crystal	space group	case	functional	remark	result	measured
ScInN	R-3m	-	r2SCAN	-	density 4.920 g/cm³; mean distance to the nearest neighbour 2.465 Å; lattice constant a 3.581 Å; lattice constant c 31.70 Å; mean distance from the N site to its 4 nearest neighbours 2.096 Å	-
Ba2AgAu4Bi3	P-4m2	-	HSE06	-	density of states within about 0.2 eV of the Fermi level 0.247 states/eV per atom	-
MnCoSi4	P4/mmm	-	HSE06	-	formation energy -0.05 eV/atom	-
VNb3C2P2	P3m1	-	r2SCAN	-	volume 13.0 Å³/atom	-
hexagonal ZnSe	-	-	Stillinger-Weber (force field)	-	volume 22.8 Å³/atom	volume = 22.39 Å³/atom (diffraction)
ordered Mo0.375W0.625	Cmmm	with the lattice vectors of Ta3W5	r2SCAN	-	density of states within about 0.2 eV of the Fermi level 0.438 states/eV per atom	-
ordered HfSe0.5S1.5	P-3m1	-	r2SCAN+D3(BJ)	-	highest zone-centre vibration of the computed cell 334.9 cm⁻¹; energy of mixing from HfS2 and HfSe2 in the P-3m1 structure 2.717 meV/atom	-
CdGa4As4S	R3m	with the lattice vectors of ZnGa4As4S	HSE06	-	theoretical smallest direct gap 1.667 eV	-
InAlGa2S6	Cm	-	PBEsol	without LO-TO splitting	highest zone-center phonon 387 cm-1	-
CoNiCu4	P4/mmm	-	r2SCAN	-	lowest optical phonon at the zone centre (negative if imaginary) 92.34 cm⁻¹	-
Pd3In	Pm-3m	uniaxially strained by +1% along [001]	PET-OMAD-S (machine-learned potential)	-	lowest optical phonon at the zone centre (negative if imaginary) 117.4 cm⁻¹	-
ZrPtGe	P63mc	-	PET-OMAD-S (machine-learned potential)	-	lowest optical phonon at the zone centre (negative if imaginary) 85.15 cm⁻¹	-
Hg3Sb2AsP3	Cm	-	rVV10	-	density of states within about 0.4 eV of the Fermi level 0.111 states/eV per atom; highest zone-centre vibration of the computed cell 355.7 cm⁻¹; energy of mixing from HgAsP and HgSbP in the R3m structure 3.389 meV/atom	-
MoPt2Au2	P-3m1	+2% uniaxial strain along [1-100]	PBEsol	-	density of states within about 0.2 eV of the Fermi level 0.852 states/eV per atom; energy relative to the unstrained cell 2.353 meV/atom; uniaxial stress, positive in tension 2.337 GPa	-
HfAu2	P6/mmm	with the lattice vectors of HfCu2	HSE06	-	theoretical band gap 0.00 eV	-
Cs3NaW2O8	P-3m1	-	r2SCAN	-	volume 20.7 Å³/atom	-